Computed values

## Be8B3 [I4/mmm]
DFT-r2SCAN results
volume: 8.0 Å³/atom

## As8O11 [P1]
DFT-r2SCAN results
volume: 17.4 Å³/atom

## Ti2RhB2 [Pbam]
DFT-r2SCAN results
volume: 11.0 Å³/atom

## bismuth monobromide (BiBr) [C2/m]
r²SCAN+rVV10 results
volume: 34.6 Å³/atom

## Li2NiSi [R-3m]
DFT-r2SCAN results
volume: 11.8 Å³/atom

## ThPSe [I4/mmm]
r²SCAN+rVV10 results
volume: 23.1 Å³/atom

## NaRh2As2 [I4/mmm]
DFT-r2SCAN results
volume: 19.2 Å³/atom

## Na5HfAs3 [P2_1/c]
DFT-r2SCAN results
volume: 24.3 Å³/atom
observed: volume 24.48 Å³/atom (diffraction)

## Zr4Ru3Os [I4/mmm]
DFT-r2SCAN results
volume: 17.4 Å³/atom

## K2PdPt [Pmma]
optB86b-vdW results
volume: 30.8 Å³/atom

## LiAsTe2 [R-3m]
HSE06+D3 results
volume: 23.4 Å³/atom

## MgNiGe [P4/nmm]
r²SCAN+rVV10 results
volume: 15.4 Å³/atom
observed: MgNiGe (Pnma): volume 15.25 Å³/atom (293 K, diffraction)